Calculated properties

Within DFT (r2SCAN), Pt₅SiSb [P4/mmm] is found to have a mean atomic volume of 16 A^3/atom. Within DFT (r2SCAN), Sc₄Pt₃Zn [R-3m] is found to have a mean atomic volume of 18 A^3/atom. CaScZn₁₇ [R3m] was studied in DFT (r2SCAN), where its mean atomic volume equals 15 A^3/atom. Within DFT (r2SCAN), KIn₃S₅ [C2/m] is found to have a mean atomic volume of 24 A^3/atom. Within DFT (r2SCAN), MnAl₂Ge [Cmcm] is found to have a mean atomic volume of 15 A^3/atom. KYbBi [P4/nmm] was studied in r2SCAN+rVV10, where its mean atomic volume equals 39 A^3/atom. DyNi₁₂B₆ [R-3m] was studied in DFT (r2SCAN), where its mean atomic volume equals 10 A^3/atom. Pd9BiSb2 [P4/mmm] was studied in DFT (r2SCAN), where its mean atomic volume equals 17 A^3/atom. Zr₂Co₅B₄ [Fmmm] was studied in DFT (r2SCAN), where its mean atomic volume equals 10 A^3/atom. Cs₃Pb₂I₄Cl₃ [Imm2] was studied in r2SCAN+rVV10, where its mean atomic volume equals 45 A^3/atom. CeCd(AsO₄)₂ [I-4m2] was studied in DFT (r2SCAN), where its mean atomic volume equals 13 A^3/atom. Ti₂NbV₂B₆ [Cmmm] was studied in DFT (r2SCAN), where its mean atomic volume equals 10 A^3/atom. Within DFT (r2SCAN), TiRh₂Al₈ [Immm] is found to have a mean atomic volume of 15 A^3/atom. Within DFT (r2SCAN), NaPrGeS₄ [P2₁/m] is found to have a mean atomic volume of 24 A^3/atom. Sc₃Ag₄Ga₂ [C2/m] was studied in DFT (r2SCAN), where its mean atomic volume equals 19 A^3/atom. Within r2SCAN+rVV10, CuC₂O₄·3H₂O [Pcca] is found to have a mean atomic volume of 10 A^3/atom. Measurements on CuC2O4·3H2O (Pcca) find a volume of 10.57 Å³/atom (294 K, diffraction). Y4CuAl12 [Im-3m] was studied in DFT (r2SCAN), where its mean atomic volume equals 19 A^3/atom. Within DFT (r2SCAN), Cs(HF)(H₂PO₄) [Pbca] is found to have a mean atomic volume of 14 A^3/atom. In experiments on it, the volume is 13.78 Å³/atom (diffraction). Within r2SCAN+rVV10, Sc₂AsBrCl [P3m1] is found to have a mean atomic volume of 23 A^3/atom. Within r2SCAN+rVV10, Ba₈PdO₂ [C2/m] is found to have a mean atomic volume of 49 A^3/atom. Within DFT (r2SCAN), Li₂BaP₄ [Fddd] is found to have a mean atomic volume of 20 A^3/atom. Within r2SCAN+rVV10, Na₂AgPuBr₈ [P2/m] is found to have a mean atomic volume of 30 A^3/atom. Within DFT (r2SCAN), Pd₇AsP₂ [I4/mmm] is found to have a mean atomic volume of 15 A^3/atom. Within DFT (r2SCAN), Ti2NbZn6 [P6/mmm] is found to have a mean atomic volume of 15 A^3/atom.